DFT results

| formula | symmetry | case | theory | remark | result | observed |
|---|---|---|---|---|---|---|
| Sr2Co2GaGe | P4mm | on the lattice of Sr2Ir2GaGe | DFT-PBEsol | - | DOS within ~0.2 eV of EF 0.774 states/eV per atom; spin polarization P close to the Fermi level 26.87 %; highest spin moment of any atom 0.384 Bohr magnetons | - |
| CdTiN2 (cadmium titanium nitride) | R-3m, rhombohedral | - | r2SCAN+SOC | - | conduction-band effective mass 1.15 m_0 | - |
| ε-InSe | - | uniaxial strain ∥ [0001]: -3% | M06-HF | - | calculated band gap 5.63 eV | unstrained InSe (P-6m2): band gap 1.31 eV (4 K, near-band-edge photoluminescence peak) |
| AgZn2InO4 (silver zinc indium oxide) | I-42m, tetragonal | ε = -3% along [110], all other strain components zero | DFT-r2SCAN | - | minimum optical phonon frequency ω_min at the Γ point (imaginary modes negative) 40.73 cm-1 | - |
| bcc V | - | uniaxial strain ∥ [111]: -1.5% | DFT-PBEsol | doubtful: the average over energy may be far from the value at the Fermi level itself, and can even change the other way | DOS within ~0.2 eV of EF 1.727 states/eV per atom | - |
| Ba4Zr3O10 (barium zirconium oxide) | I4/mmm, tetragonal | - | r2SCAN+rVV10 | - | conduction-band effective mass 0.54 m_0 | - |
| Mg2Cd3ZnTe6 (magnesium cadmium zinc telluride) | P-4m2, tetragonal | - | DFT-r2SCAN | - | a-axis lattice constant 4.558 Å; unit-cell parameter c 19.40 Å; ρ 5.015 g/cc; mean nearest-neighbour distance 2.776 Å | - |
| In2Se (indium selenide) | Cmcm, orthorhombic | fixed In2Te cell | DFT-HSE06 | - | minimum optical phonon frequency ω_min at the Γ point (imaginary modes negative) -46.93 cm-1 | - |